DFT results

We ran BEEF-vdW on Fr2MoCuI6 (francium molybdenum copper iodide) [Fm-3m, cubic] (under 1 GPa pressure) (remark: not the ground state) and found that its max. atomic spin moment m_s is 2.524 μ_B.
We ran HSE on Hg2Zn3S2Se3 [R3m] (on the lattice of Cd2Zn3S2Se3) and found that its calculated band-gap energy is 0.89 eV.
We ran r²SCAN+D3(BJ)-ATM on RbScO2 (rubidium scandium oxide) [P6_3/mmc, hexagonal] and found that its calculated direct band gap is 4.449 eV.
When ZnInAsSe [R3m] is calculated with HSE, the a-axis length is 4.201 angstrom, the lattice constant c is 20.41 angstrom, the theoretical density is 5.334 g/cm³ and the mean nearest-neighbour distance is 2.508 angstrom.
In the lab, BeO (wurtzite, P63mc) shows a band gap of 10.6 eV. When zinc-blende beryllia is calculated with HSE, the calculated band-gap energy is 8.70 eV.
We ran r²SCAN-L on Ta4Nb3 intermetallic [P6/mmm, hexagonal] ((0001) plane strained biaxially by -1.2%) (remark: doubtful) and found that its elastic strain energy is 4.854 meV per atom.
We ran r²SCAN+D3(BJ) on InScGe2O7 [C2] and found that its average electronic part of the relative permittivity is 3.583 and its orientationally averaged refractive index in the long-wavelength limit is 1.893.
We ran GW (G0W0 from r²SCAN) on Bi3SbO2Se4 [Cm, monoclinic] and found that its calculated direct band gap is 1.798 eV.
We ran SCAN+rVV10 on VMoN2 (vanadium molybdenum nitride) [P-3m1, trigonal] and found that its average volume per atom is 9.2 Å3/atom.
We ran Stillinger-Weber (force field) on CdZn3Se3Te [Pmm2] (+2.4% uniaxial strain along [010], other dimensions held) (remark: without LO-TO splitting) and found that its highest phonon wavenumber at q = 0 (without LO–TO splitting) is 310 cm^-1.
We ran PET-OMAD-S (machine-learned potential) on In2Ga5P7 [R3m] and found that its formation energy is -0.32 eV/atom.
We ran LDA (VWN) on Zr3Hf2NbN6 (zirconium hafnium niobium nitride) [P3m1, trigonal] and found that its calculated band-gap energy is 0.00 eV.
We ran PET-OMat-S (machine-learned potential) on V2Pd3 [I4/mmm] and found that its Hill-averaged shear modulus G_H is 77.92 GPa, its Hill-averaged Young's modulus is 203.9 GPa, its c11 is 328.6 GPa, its c12 is 76.66 GPa, its c13 is 126.7 GPa and its c33 is 279.9 GPa.
We ran SCAN on wurtzite cadmium sulphide (under uniaxial strain of -1% in the [0001] direction) and found that its elastic strain energy is 0.545 meV per atom and its uniaxial stress (tension positive) is -0.656 GPa.
We ran MACE-MPA-0 (machine-learned potential) on K2AgNbO4 [I-4] and found that its B_0 is 38 GPa.
We ran TASK on GaTeH [P-1, triclinic] and found that its calculated band-gap energy is 1.74 eV.
When YCo3B2 (yttrium cobalt boride) [P6/mmm, hexagonal] (under 15 GPa pressure) is calculated with LAK, the D(E) averaged from about 0.2 eV below to about 0.2 eV above E_F is 0.475 states/eV per atom.
When CaSn3Te4 (calcium tin telluride) [Pm-3m, cubic] is calculated with DFT-LDA (remark: doubtful), the ΔH_mix relative to SnTe (Fm-3m) and CaTe (Fm-3m) is 15.16 meV per atom.
We ran r²SCAN on C16 Zr2Ni [I4/mcm] (+2.25% uniaxial strain along [110], other dimensions held) (remark: without LO-TO splitting) and found that its highest phonon wavenumber at q = 0 (without LO–TO splitting) is 200 cm^-1.
We ran MEAM (force field) on Si7C [P-4m2, tetragonal] and found that its average volume per atom is 17.6 Å3/atom.
We ran HISS+SOC on Mg2LaZn2 [I4/mmm] (remark: without LO-TO splitting) and found that its highest phonon wavenumber at q = 0 (without LO–TO splitting) is 258 cm^-1.
In the lab, BaBr2 (C23, Pnma) shows a density of 4.781 g/cm³. When fluorite-type barium bromide is calculated with r²SCAN+D3(BJ), the theoretical density is 4.359 g/cm³, the mean nearest-neighbour distance is 3.325 angstrom and the mean nearest-neighbour (NN) distance of bromine for a coordination number of 4 is 3.325 angstrom.
When MnP-type nickel germanide (+2% [001] uniaxial strain, lateral dimensions fixed) is calculated with r²SCAN (remark: without LO-TO splitting), the highest phonon wavenumber at q = 0 (without LO–TO splitting) is 271 cm^-1.
When AgBi2PO6 [P2/m, monoclinic] is calculated with PBEsol+D3(BJ), the average volume per atom is 13.5 Å3/atom.
When BaSrRhGe [R3m] is calculated with GGA-PBEsol, the lowest optical phonon frequency at Γ (imaginary shown as negative) is 58.81 cm^-1, the ρ_ab (phonon-limited, 300 K) is 68.28 μΩ·cm, the c-axis ρ_e-ph at room temperature is 651.0 μΩ·cm, the λ_e-ph is 0.688 and the electronic MFP λ_e (T = 300 K) is 2.048 nm.
When SnPb3S3Se [Pmmm, orthorhombic] is calculated with r²SCAN+SOC, the average volume per atom is 26.6 Å3/atom.
We ran HSE on Ti2MoSn intermetallic [Ama2, orthorhombic] and found that its D(E) averaged from about 0.2 eV below to about 0.2 eV above E_F is 0.872 states/eV per atom.
We ran GGA-PBEsol on HfGe2SiO8 [I-4m2, tetragonal] and found that its c13 is 143.9 GPa, its c33 is 448.7 GPa, its c44 is 52.20 GPa, its Poisson's ratio from the Hill-averaged bulk and shear moduli is 0.332, its longitudinal sound velocity v_l (polycrystalline) is 6.839 km s⁻¹ and its S-wave velocity of the polycrystalline material is 3.429 km s⁻¹.
We ran r²SCAN on RbAlBr5Cl [P1, triclinic] and found that its highest Γ-point phonon frequency of the simulation cell is 480.3 cm^-1 and its ΔH_mix relative to RbAlBr6 (P1) and RbAlCl6 (P1) is -22.86 meV per atom.
When Ni2Cl5F3 [Cm, monoclinic] is calculated with r²SCAN (remark: not the ground state; doubtful), the formation energy is -0.89 eV/atom.
We ran GGA-PBEsol on Ba2SrSiO5 [I4/mcm] (remark: doubtful: the cell and its end members may not have kept one structure) and found that its ΔH_mix relative to Ba3SiO5 (I4/mcm) and Sr3SiO5 (I4/mcm) is 55.16 meV per atom.
When AgBC4P2N2 [Cmm2] is calculated with r²SCAN+D3(BJ), the average electronic part of the relative permittivity is 3.051 and the orientationally averaged refractive index in the long-wavelength limit is 1.747.